Simulation summary

- CoNiSi₄ (space group P4/mmm), -4.5% biaxial strain in the (001) plane: DFT (PBE) (remark: without LO-TO splitting) top zone-centre optical mode 431 1/cm
- CuAu-ordered Ga2PAs (space group P-4m2), -1% biaxial strain in the (001) plane: GFN1-xTB (tight binding) (remark: without LO-TO splitting) top zone-centre optical mode 300 1/cm
- Ti4GeSi3 (space group R3): PET-OMat-S (machine-learned potential) (remark: without LO-TO splitting) top zone-centre optical mode 381 1/cm
- Hg₂ZnTe₃ (space group C2), -0.5% uniaxial strain along [100]: DFT (PBE) (remark: without LO-TO splitting) top zone-centre optical mode 184 1/cm
- ordered Si₀.₅Sn₀.₅ (space group Pmma): DFT-LDA (remark: without LO-TO splitting) top zone-centre optical mode 412 1/cm
- rocksalt silver chloride: DFT (PBEsol) (remark: without LO-TO splitting) top zone-centre optical mode 118 1/cm [measured: highest zone-centre phonon 105 cm⁻¹ (290 K, far-infrared reflection)]
- Ga₄C (space group R3̄m): DFT (PBE) (remark: without LO-TO splitting) top zone-centre optical mode 353 1/cm
- B₄AlNAs₄ (space group R3m): GFN1-xTB (tight binding) (remark: without LO-TO splitting) top zone-centre optical mode 828 1/cm
- Na₃Cl₂Br (space group P6̄m2), -3% biaxial strain in the (0001) plane: DFT (PBEsol) (remark: without LO-TO splitting) top zone-centre optical mode 253 1/cm
- Co₃NiFe₄ (space group Im3̄m): MACE-MPA-0 (machine-learned potential) (remark: without LO-TO splitting) top zone-centre optical mode 268 1/cm
- CaMgFeH₆ (space group F4̄3m), -0.75% biaxial strain in the (110) plane: DFT (PBEsol) (remark: without LO-TO splitting) top zone-centre optical mode 1817 1/cm
- Mo₂Ag₂Cu (space group I4mm): EAM (force field) (remark: doubtful: it relaxed to a cell whose proportions differ from the given one's by over 8%; without LO-TO splitting) top zone-centre optical mode 204 1/cm